| Crystal | Symmetry | Method | Result | experiment |
|---|---|---|---|---|
| K3Cr(PO4)2 | No. 12 | DFT-HSE06 | calculated bandgap energy 5.00 eV | - |
| CaLaY | No. 129 | DFT-r2SCAN | bulk modulus K 25 GPa | - |
| Sr3CuSb2O9 | No. 12 | r2SCAN+U | volume 12.8 Å³/atom | - |
| Be2(BO3)Cl | No. 167 | DFT-HSE06 | calculated bandgap energy 7.40 eV | - |
| La2Co2Si2C | No. 12 | DFT-HSE06 | size of the largest magnetic moment inside any cobalt atomic sphere 1.36 μ_B | - |
| ZrTa4Mn5 | P4/mmm | DFT-r2SCAN | closest Ta–Mn contact distance 2.60 angstrom; closest Zr–Mn contact distance 2.74 angstrom | - |
| Ta3Mn4Ga | No. 123 | DFT-r2SCAN | formation energy from the elements -0.11 eV/atom | - |
| AcMgON | No. 29 | DFT-r2SCAN | average Bader volume of Mg 5.2 Å^3; average Bader volume of Ac 23.8 Å^3; average Bader volume of O 17.9 Å^3; average Bader volume of N 19.6 Å^3 | - |
| Ca3Mg2Zn2 | No. 12 | DFT-r2SCAN | average Bader volume of Ca 17.5 Å^3; average Bader volume of Mg 29.8 Å^3; average Bader volume of Zn 38.6 Å^3 | - |
| CrVO4-type iron(III) phosphate | - | r2SCAN+U | antiferromagnetic-to-paramagnetic transition temperature 57 K; magnetic ordering temperature in the mean-field approximation 74 K; Θ_CW -105 K; spin-wave bandwidth 9.5 meV; maximum spin-wave velocity 5.2 km s⁻¹; lowest magnon velocity 1.8 km s⁻¹ | Néel temperature = 56.5 K (by SQUID magnetometry, on a powder); FePO4 (trigonal, P3121): Curie-Weiss temperature = -60 K |
| La2Ni7Al3 | No. 10 | DFT-r2SCAN | V_zz at the La nucleus 11.0 ×10²¹ V/m²; EFG asymmetry (La) 0.20; magnitude of C_Q(La) 54.6 MHz; frequency of the uppermost La NQR line 11.7 MHz | - |
| Hf2Ti4Sn3C3 | No. 15 | DFT-r2SCAN | total DOS at the Fermi energy calculated with SOC 0.42 per eV per atom | - |